Calculated properties

According to HSE06 hybrid DFT, monoclinic CsH2PO4 (space group P2_1/m) (uniaxial [001] strain of -3%) has a theoretical band gap Eg of 7.14 eV.
At the PBEsol+D3 level, trigonal In4Te2SeS (space group P3m1) (remark: doubtful: the gap is so narrow that the bands may be crossed or inverted) shows a theoretical band gap Eg of 0.08 eV.
At the r2SCANh level, tetragonal TiWTe8 (space group P422) (biaxially strained by -1.2% in the (001) plane) shows a theoretical band gap Eg of 0.00 eV.
At the PW91 level, cubic LaN (space group Fm-3m) (cell parameters taken from TmN) shows a theoretical band gap Eg of 0.00 eV.
According to revPBE, cubic Li3In (space group Fm-3m) (uniaxial [110] strain of -3%) has a theoretical band gap Eg of 0.00 eV.
According to B3PW91, 3C-SiC (space group F-43m) (at 2 GPa) has a theoretical band gap Eg of 2.80 eV. Experiment gives SiC (cubic 3C zincblende, F-43m) at ambient pressure a band gap of 2.4 eV.
At the HSE06+D3(BJ) level, hexagonal ScYN2 (space group P-6m2) (under 5 GPa) shows a theoretical band gap Eg of 1.48 eV.
According to HSEsol, trigonal In2PSb (space group P3m1) has a theoretical band gap Eg of 0.00 eV.
According to DFT (PBEsol), rhombohedral PdPtSe2 (space group R3m) has a theoretical band gap Eg of 0.00 eV.
At the r2SCAN+rVV10 level, Ta3SbSe10 (space group P4mm) shows a theoretical band gap Eg of 0.00 eV.
At the SCAN level, trigonal InB3N2As2 (space group P3m1) (cell parameters taken from GaB3N2As2) shows a theoretical band gap Eg of 0.00 eV.
At the DFT (PBEsol) level, orthorhombic NiRh2Al5 (space group Pmm2) shows a theoretical band gap Eg of 0.00 eV.
At the GW (G0W0@PBE) level, TiO2 (space group P6222) (+2% biaxial strain in the (10-10) plane) shows a theoretical band gap Eg of 5.38 eV. In experiments on unstrained TiO2 (anatase, I41/amd), the band gap is 3.3 eV (powder, UV-vis diffuse reflectance).
At the PBE+D3(BJ) level, InSb3Te6 (space group Cm) (+3.6% shear strain between [001] and [010]) shows a theoretical band gap Eg of 0.00 eV.
At the HSE06@PBE level, trigonal GeSi7C8 (space group P3m1) (uniaxial [0001] strain of -1.5%) shows a theoretical band gap Eg of 2.87 eV.
According to SCAN, α-KHF2 (space group I4/mcm) (uniaxial [100] strain of -1.5%) has a theoretical band gap Eg of 7.57 eV.
According to r2SCAN meta-GGA, monoclinic Sr2HfSnN4 (space group C2/m) has a theoretical band gap Eg of 1.52 eV.
According to DFT (PBE), orthorhombic AlB5P6 (space group Amm2) (under 6 GPa) has a theoretical band gap Eg of 0.00 eV.
At the TPSS level, R-phase BiFeO3 (biaxially strained by +1.5% in the (0001) plane) shows a theoretical band gap Eg of 1.14 eV.
At the HSE06@PBE level, tetragonal K3ZnCl5 (space group I4/mcm) shows a theoretical band gap Eg of 5.68 eV.
At the HSE06@PBE level, MgCdGa2Al2O8 (space group Imm2) (-2% uniaxial strain along [100]) shows a theoretical band gap Eg of 4.45 eV.
At the DFT (PBE) level, tetragonal Li4NH (space group I4_1/a) shows a theoretical band gap Eg of 1.98 eV.
According to r2SCAN+rVV10, CaAl2HfO6 (space group P4/mmm) has a theoretical band gap Eg of 2.64 eV.
At the HSE06@PBE level, rhombohedral GaP (space group R-3m) (biaxially strained by -1.6% in the (10-10) plane) shows a theoretical band gap Eg of 1.46 eV. In the lab, unstrained GaP (phase not stated) shows a band gap of 2.34 eV (77 K, indirect).
According to DFT-LDA, Ba2ZrSnO6 (space group Fm-3m) has a theoretical band gap Eg of 4.06 eV. Experimentally, BaZr0.5Sn0.5O3 (alloy, Pm-3m) has a band gap of 4.2 eV (UV-vis diffuse reflectance at room temperature).
At the r2SCAN+rVV10 level, Pd2TeSe3 (space group Pc) (-4.5% biaxial strain in the (001) plane) shows a theoretical band gap Eg of 0.00 eV.
According to HSE06 hybrid DFT, orthorhombic VNCl (space group Cmmm) (under 4 GPa) has a theoretical band gap Eg of 0.00 eV.
At the DFT (PBE) level, In2GaAlAs4 (space group Fmm2) (remark: doubtful: the gap is so narrow that the bands may be crossed or inverted) shows a theoretical band gap Eg of 0.12 eV.
At the PBE0@PBE level, K3NbO8 (space group I-42m) (+1.2% biaxial strain in the (100) plane) shows a theoretical band gap Eg of 5.89 eV.
According to r2SCANh, tetragonal Ba3HfTi2O9 (space group P4mm) (uniaxial [001] strain of -2%) has a theoretical band gap Eg of 2.89 eV.
At the HSEsol level, monoclinic NaHZr2O5 (space group Cm) shows a theoretical band gap Eg of 4.27 eV.
At the HSEsol level, a sheet of SiS2 (on the lattice of GeS2) shows a theoretical band gap Eg of 2.71 eV.